Simulation summary

[LDA] PbLiSb [F-43m, cubic]: cell volume per atom = 29.6 A^3/atom
[GFN1-xTB (tight binding)] NbV3N4 [I4/mmm, tetragonal]: cell volume per atom = 7.9 A^3/atom
[r²SCAN] IrRuSc2 [P4/mmm, tetragonal]: cell volume per atom = 16.4 A^3/atom
[PBEsol] ordered Mg0.4Zn0.6O [I-4m2, tetragonal], -2% isotropic strain within the (001) plane: cell volume per atom = 11.7 A^3/atom
[r²SCAN] Al3Cu2Ba [P6/mmm, hexagonal]: cell volume per atom = 19.2 A^3/atom
[r2SCAN+rVV10] SnCdGe2O6 [R3, rhombohedral]: cell volume per atom = 13.2 A^3/atom
[r²SCAN] GaAlIn2Te6 [P1, triclinic]: cell volume per atom = 34.7 A^3/atom
[rSCAN] RbBiS2 [R-3m]: cell volume per atom = 28.8 A^3/atom
[PBEsol] ordered Hg0.25Zn0.75Te [R3m, rhombohedral]: cell volume per atom = 29.5 A^3/atom
[r²SCAN] ordered Sn0.125Ge0.125Si0.75 [Pmm2, orthorhombic], at p = 2 GPa: cell volume per atom = 21.6 A^3/atom
[r2SCAN+SOC] AuMoZr2 [P4/mmm, tetragonal]: cell volume per atom = 19.1 A^3/atom
[LDA] 4H-SiC [P63mc]: cell volume per atom = 10.2 A^3/atom; vs measured: SiC (R3m): volume 10.33 Å³/atom (diffraction)
[SevenNet-l3i5+D3(BJ) (machine-learned potential)] CdGeTeO6 [P312, trigonal]: cell volume per atom = 12.2 A^3/atom
[HSE06] SiTe2 (silicon ditelluride) [Fd-3m, cubic]: cell volume per atom = 26.9 A^3/atom
[PBEsol] Cd2K2OSe2 [C2/m, monoclinic], -1.5% isotropic strain within the (010) plane: cell volume per atom = 24.3 A^3/atom
[HSE06] Mg2Hg4SeTe5 [Cm, monoclinic]: cell volume per atom = 33.6 A^3/atom
[PET-MAD-S 1.6 (machine-learned potential)] ScPt3Al2 [P4/mmm]: cell volume per atom = 15.5 A^3/atom
[r2SCAN-L] PbSnAlLiO6 [R3, rhombohedral]: cell volume per atom = 11.2 A^3/atom
[r2SCAN+rVV10] MoSe2 (molybdenum diselenide) [R-3m, rhombohedral]: cell volume per atom = 20.2 A^3/atom
[HSE06] Zn2BeTe3 [P3m1, trigonal], at p = 1.5 GPa: cell volume per atom = 26.0 A^3/atom
[LDA] La3Bi6Sb2As [C2/m]: cell volume per atom = 28.4 A^3/atom
[PBEsol] ZrSi2 (zirconium disilicide) [I4/mmm, tetragonal]: cell volume per atom = 16.1 A^3/atom; vs measured: ZrSi2 (Cmcm): volume 16.71 Å³/atom (diffraction)
[PET-OMat-S (machine-learned potential)] Al3BP3Sb [P3m1, trigonal], at p = 6 GPa: cell volume per atom = 18.9 A^3/atom
[r²SCAN] CoRh3Ca2 [R-3m, rhombohedral]: cell volume per atom = 17.2 A^3/atom